First-principles data

When a (0 1 0) slab of monoclinic AgBi$_2$S$_3$F in No. 11 (5.9 Å film) is calculated with r²SCAN+D4, the ionization potential (IP) is 5.26 eV. We ran PBEsol on monoclinic HgZn$_3$Se$_3$Te in No. 6 and found that its bulk elastic modulus is 56 GPa. When a (11-20) slab of hexagonal TiTaAlN in No. 187 (7.5 Å film) is calculated with HSE12s+SOC (remark: doubtful: it includes the strain energy of another functional's geometry), the surface energy per unit area is 2.42 J m⁻². When a (1 0 1) slab of tetragonal LaRhAsF in No. 129 (10.9 Å film) is calculated with LDA (remark: doubtful: it includes the strain energy of another functional's geometry), the surface energy per unit area is 1.30 J m⁻². When tin on the zinc site in rhombohedral LaAu$_4$ZnAl$_2$ in No. 166 (1 in 4) is calculated with MS1, the average DOS within approximately ±0.4 eV of the Fermi level is 0.388 states/eV per atom. When a (001)-cut slab of MnAl$_2$Ge (about 8 Å thick (on the ordered crystal's own axes), with Tl for the outermost Al) is calculated with HSE06, the total magnetic moment per atom is 0.86 μB per atom. When a (1 0 1) slab of rutile MoO$_2$ (7.8 Å film) is calculated with HSE06 (remark: doubtful), the total magnetic moment per atom is 0.22 μB per atom. When I substituting for S (site 3 of 3) in a sheet of Zr4S7Se (1 in 21) is calculated with PBEsol (remark: doubtful), the work function is 5.06 eV. We ran PET-OMAD-S (machine-learned potential) on orthorhombic Mg$_2$GeSiN$_4$ in No. 31 and found that its polycrystalline shear modulus in the Voigt-Reuss-Hill approximation is 83.64 GPa, its E$_{VRH}$ is 214.0 GPa, its Poisson's ratio (Voigt–Reuss–Hill average) is 0.280, its aggregate compressional wave velocity V$_P$ is 8.472 km/s, its polycrystalline shear wave velocity is 4.686 km/s and its Debye temperature Θ$_D$ from the average sound velocity is 694.9 K. When tin on the bismuth site in monoclinic Ba$_2$Bi$_2$O$_2$Se$_3$ in No. 12 (1 in 6) is calculated with SevenNet-l3i5 (machine-learned potential), the energy of substitution is -0.09 eV. We ran r2SCAN on a (110)-cut slab of MnCo$_2$Al (about 10 Å thick, with Zn for the outermost Al) and found that its average DOS within approximately ±0.2 eV of the Fermi level is 0.687 states/eV per atom, its degree of spin polarisation around E$_F$ is -23.57 % and its highest spin magnetic moment among all atomic sites is 3.456 μ_B. When an atomically thin sheet of triclinic Re$_2$SeTe$_3$ in No. 2 (2 layers) is calculated with r²SCAN+rVV10, the CBM depth below vacuum is 4.00 eV. When a (11-20) slab of rhombohedral NiAgCu$_2$ in No. 166 (7.9 Å film) is calculated with PBEsol, the ⟨d$_{NN}$⟩ is 2.438 Å, the z$_{max}$ − z$_{min}$ of the slab's atomic positions is 7.109 Å and the minimum distance between any two atoms is 2.293 Å. We ran PBEsol on a (11-20) slab of hexagonal YbHg$_2$ in No. 191 (9.7 Å film) and found that its surface energy per unit area is 0.95 J m⁻². When the (100) surface of Rh2InP in Pmmn (7.1 Å film) is calculated with PBEsol, the average DOS within approximately ±0.2 eV of the Fermi level is 0.397 states/eV per atom. Experimentally, undoped ScVO4 (I41/amd) has an optical gap of 3.49 eV (77 K, lowest band of the luminescence excitation spectrum). We ran HSE06 on lanthanum on the vanadium site in zircon-type ScVO$_4$ in No. 141 (25% La) and found that its calculated max. energy gap near E$_F$ is 2.769 eV, its calculated energy gap between occupied and unoccupied states is 2.769 eV, its total magnetization of the cell is 2 μ_B and its highest spin magnetic moment among all atomic sites is 0.738 μ_B. We ran HSE06 on neutral antisite selenium on the germanium sublattice (next to 1 S, 4 Se and 1 Te) in triclinic Ge$_6$SSe$_2$Te$_3$ in No. 1 (24-atom cell) and found that its calculated energy gap between occupied and unoccupied states is 0.000 eV. We ran vdW-DF2 on an atomically thin sheet of rhombohedral VCl$_3$ in No. 148 (2 layers) and found that its work function is 6.08 eV. When a (0 0 1) slab of monoclinic CuAu$_2$Te$_4$ in No. 12 (12.1 Å film) is calculated with BEEF-vdW, the calculated band-gap energy is 0.00 eV. We ran r2SCAN on CaCu4Zn4 in I4/m and found that its E$_{form}$ is -0.11 eV per atom. We ran LDA on triclinic Pt$_2$Pd$_4$GeSi$_2$ in No. 1 and found that its average DOS within approximately ±0.4 eV of the Fermi level is 0.226 states/eV per atom. When iron on the molybdenum site in trigonal Mo$_2$C in No. 162 (1 in 18) is calculated with MACE-MPA-0 (machine-learned potential), the energy of substitution is 0.58 eV. We ran HSE06 on a (11-20) slab of trigonal Pd$_2$AuAgSn$_4$ in No. 164 (10.4 Å film) (remark: doubtful: it includes the strain energy of another functional's geometry) and found that its surface energy per unit area is 0.84 J m⁻². We ran PBEsol+U on a substitutional gadolinium impurity in W (1 in 32) and found that its degree of spin polarisation around E$_F$ is -1.97 %, its total magnetization of the cell is 6.988 μ_B and its highest spin magnetic moment among all atomic sites is 6.911 μ_B. We ran PBEsol on neutral antisite silicon on the niobium sublattice in tetragonal NbWGeSi$_3$ in No. 99 (24-atom cell, from the pure elements) and found that its formation energy is 4.22 eV. We ran r²SCAN+SOC on a (0 1 0) slab of orthorhombic URuB$_4$ in No. 65 (14.0 Å film) and found that its work function is 3.18 eV. When tin on the aluminum site (site 2 of 2) in tetragonal LiAgAl$_2$Se$_4$ in No. 82 (1 in 8) is calculated with BEEF-vdW (remark: doubtful: the moment doesn't fit the electron count, so bands are partly filled on this k-mesh), the calculated max. energy gap near E$_F$ is 0.970 eV and the calculated energy gap between occupied and unoccupied states is 0.000 eV. We ran PBEsol on a (010)-cut slab of ScZrZn$_3$ (about 13 Å thick (on the ordered crystal's own axes), with Mg for the outermost Sc) and found that its ⟨d$_{NN}$⟩ is 2.617 Å, its separation of the outermost nuclei along the surface normal is 10.62 Å and its nearest-neighbour separation between a substitutional atom and the host film is 2.782 Å. When a (1 1 0) slab of tetragonal Fe$_2$PtPd in No. 123 (5.7 Å film) is calculated with EAM (force field), the surface energy per unit area is 2.17 J m⁻². We ran PBEsol on tetragonal CoPtCu$_2$ in No. 99 (remark: without LO-TO splitting) and found that its ω$_{max}$(Γ) is 267 cm-1. As measured, AgInSe2 (R-3m) has a = 3.947, c = 19.884 Å (α-NaFeO2 type, 300 K, metastable high-pressure phase at 1 bar). We ran r2SCAN on AgInSe2 in R-3m and found that its unit-cell edge length a is 3.963 Å and its unit-cell edge length c is 19.90 Å. When monoclinic Ag$_8$In$_2$Ga in No. 12 is calculated with MACE-MPA-0 (machine-learned potential), the E$_{form}$ is -0.04 eV per atom.